DFT results

Q: What does r2SCAN give for SnPtO$_{4}$(110) surface (I4$_{1}$md) (4.6 Å thick)?
A: The calculated bandgap is 0.9 eV.

Task: estimate the r2SCAN+SOC result for Pd$_{8}$AgZn$_{2}$(100) surface (C2/m) (19.6 Å thick).
Answer: calculated bandgap 0.0 eV

Q: What does r2SCAN+rVV10 give for MnFe$_{2}$MgN (P4/mmm)?
A: The calculated bandgap is 0.0 eV.

Q: What does HISS+SOC give for the (010) surface of Y2ScGaN4 (C2/m) (6.5 Å film)?
A: The calculated bandgap is 2.4 eV.

Q: What does r2SCAN+SOC give for BaCuGe$_{3}$(100) surface (I4mm) (9.0 Å thick)?
A: The calculated bandgap is 0.0 eV.

Task: estimate the BEEF-vdW result for Ca$_{2}$Cu$_{2}$PAs(11-20) surface (P-6m2) (6.1 Å thick).
Answer: calculated bandgap 0.3 eV

Q: What does HSEsol give for Ge$_{2}$SbTe$_{4}$(110) surface (C2/m) (11.6 Å thick)?
A: The calculated bandgap is 0.0 eV.

Task: estimate the HSE06 result for BaYTeSeH (Pmmm).
Answer: calculated bandgap 1.9 eV

Task: estimate the HSEsol result for a freestanding sheet of tin(II) bromide (SnBr$_{2}$) (P-3m1) (1L).
Answer: calculated bandgap 2.9 eV
Experimentally, bulk SnBr2 (Pnma) has a band gap of 3.5 eV (single crystal, 300 K, optical absorption).

Task: estimate the BLYP result for Cd$_{5}$S$_{2}$Se$_{3}$ (R3m).
Answer: calculated bandgap 0.5 eV

Q: What does PBEsol give for Si$_{3}$CGe$_{2}$ (P3m1)?
A: The calculated bandgap is 0.0 eV.

Q: What does HSE06 give for a (110) film of RhZn (about 10 Å thick, with Au for the outermost Rh)?
A: The calculated bandgap is 0.0 eV.